Q: What does r²SCAN give for tetragonal Cu3LuBa2O6 (P4/mmm)?
A: The mean atomic volume is 14.5 Å³/atom.
Experimentally, it has a volume of 14.55 Å³/atom (diffraction).

Q: What does r²SCAN give for tetragonal CuNi5Ge2 (P4/mmm)?
A: The mean atomic volume is 11.2 Å³/atom.

Task: estimate the r²SCAN result for orthorhombic TlPd2Y5 (Cmcm).
Answer: mean atomic volume 26.2 Å³/atom

Q: What does r²SCAN give for TlAlSiS4 (P2)?
A: The mean atomic volume is 25.1 Å³/atom.

Q: What does PBE give for β-thorium diarsenide?
A: The mean atomic volume is 24.2 Å³/atom.
In the lab, it shows a volume of 23.86 Å³/atom (diffraction).

Task: estimate the r²SCAN result for orthorhombic zinc chromate(VI) (ZnCrO4) (Cmcm).
Answer: mean atomic volume 11.9 Å³/atom

Task: estimate the r2SCAN+rVV10 result for tetragonal Ti3PbO8 (P-42_1m).
Answer: mean atomic volume 11.2 Å³/atom

Task: estimate the r2SCAN+rVV10 result for monoclinic CoRhO4H2 (C2/m).
Answer: mean atomic volume 8.3 Å³/atom